Computed values

compound	space group	case	theory	remark	result	experiment
NiSi	-	(010) film, about 10 Å thick	PW91	-	computed band gap Eg 0.00 eV	-
YbSi	Cmcm	neutral Yb vacancy defect, supercell size: 32 atoms, chemical potential limit: Si-rich	r2SCAN meta-GGA	-	formation energy 1.17 eV	-
Sb2SeTe2	-	S substituting for Se in a sheet, 1 in 7	HSE06 hybrid DFT	doubtful	E_vac − E_CBM 4.20 eV	-
MoSSe	-	P substituting for S in a sheet, 8.33% P	GGA-PBE	doubtful	E_vac − E_CBM 5.48 eV	-
Sb	-	(0001) film, about 7 Å thick, with Sn for the outermost Sb	HSE06 hybrid DFT	doubtful: this k-mesh is coarse for a metal	work function φ 4.41 eV	-
MnCdV2O7	C2	-	r2SCAN+rVV10	-	maximum atom-resolved spin moment 4.010 μB; mixing energy relative to Mn2V2O7 and Cd2V2O7 in the C2/m structure 1.573 meV/atom	-
Ta2WMo2	Fmmm	(010) surface plane, d_slab = 6.8 Å	GGA-PBE	-	D(E) averaged from about 0.2 eV below to about 0.2 eV above EF 0.958 states/eV per atom	-
Na2LiAg2F5	Imm2	-	vdW-DF	-	formation energy per atom -2.31 eV/atom	-
In2Ga2As3Sb	R3m	(11-20) surface plane, d_slab = 6.4 Å	r2SCAN meta-GGA	doubtful: it includes the strain energy of another functional's geometry	surface energy σ 0.59 J m⁻²	-
SnGeSi4	Imm2	(100) surface plane, d_slab = 6.0 Å, hydrogen termination	MS2	-	computed band gap Eg 1.53 eV	-
TaV	P21/m	-	GGA-PBE	-	unit cell dimension a 2.808 Å; b lattice parameter 4.462 Å; cell parameter along the c axis 5.206 Å; mass density 12.01 g/cm³; mean nearest-neighbour distance 2.667 Å; lattice parameter β (conventional cell) 100.6 degrees	-
GaAl2N3	P3m1	S substitutional on N (site 5 of 6), substitution level 1/24	MACE-MPA-0 (machine-learned potential)	-	substitution energy E_sub 2.38 eV	-
2H-GaS	-	freestanding sheet, 3 ML	HSE06@PBE	-	valence band maximum below the vacuum level 6.28 eV	GaS (P63/mmc): ionisation energy 6.5 eV (ultraviolet photoemission in ultrahigh vacuum)
PdNiSi2	P21	(100) surface plane, d_slab = 13.6 Å	MACE-MPA-0 (machine-learned potential)	-	surface energy σ 1.06 J m⁻²	-
Mg2CdO3	C2/m	-	GGA-PBEsol	-	computed band gap Eg 1.93 eV	-
Hf3Si2	P4/mbm	(100) surface plane, d_slab = 14.0 Å	GGA-PBEsol	-	work function φ 3.89 eV	-
MgZn7O8	Amm2	Ga substitutional on Zn (site 3 of 4), substitution level 1/14	GGA-PBEsol	-	computed widest band gap in the vicinity of the Fermi level 0.764 eV; computed energy of the lowest unoccupied state relative to the highest occupied state 0.000 eV	-
BiNbO4	P2/c	Mo substitutional on Nb, substitution level 1/4	GGA-PBE	-	net spin magnetic moment per cell 1 μB	-
W2Mo2S3Se5	Pm	neutral Se vacancy defect (site 2 of 5), periodic cell with 24 atoms	PBE+D3(BJ)	-	average displacement of first-nearest-neighbor atoms away from the defect site -0.047 Å; largest host-atom relaxation distance 0.069 Å	-
SiGeO4	C2221	(110) surface plane, d_slab = 5.0 Å	SevenNet-0+D3(BJ) (machine-learned potential)	doubtful: the cells may differ in a second way, such as a distortion that only some of them made, so their differences needn't come from the stated change	surface energy σ 0.72 J m⁻²	-
Sn4As3	R-3m	neutral Sn interstitial, 28-atom cell	GGA-PBEsol	-	D(E) averaged from about 0.4 eV below to about 0.4 eV above EF 0.364 states/eV per atom	-
Hf4Ti4Si5	Cmmm	As substituting for Si (site 2 of 4), 1 in 10	GGA-PBE	-	D(E) averaged from about 0.4 eV below to about 0.4 eV above EF 0.830 states/eV per atom	-
Bi2In2As3Br3	Cm	freestanding sheet, 3 ML	PBE+D3	doubtful	work function φ 5.30 eV	-
ilmenite ZnSnO3	-	(10-11) surface plane, d_slab = 8.9 Å	GGA-PBE	-	surface energy σ 1.46 J m⁻²	-